Computed values

Calculations on LaIn3O6 (space group No. 63) with DFT-r2SCAN yield a volume per atom of 14 Å^3/atom.

Calculations on SiTeO5 (space group No. 70) with r²SCAN+rVV10 yield a volume per atom of 17 Å^3/atom.

As measured, RbF (Fm-3m) has a volume of 22.43 Å³/atom (diffraction). Calculations on rock-salt RbF (space group No. 225) with DFT-r2SCAN yield a volume per atom of 22 Å^3/atom.

Calculations on HgThMoSe6 (space group P-4) with r²SCAN+rVV10 yield a volume per atom of 30 Å^3/atom.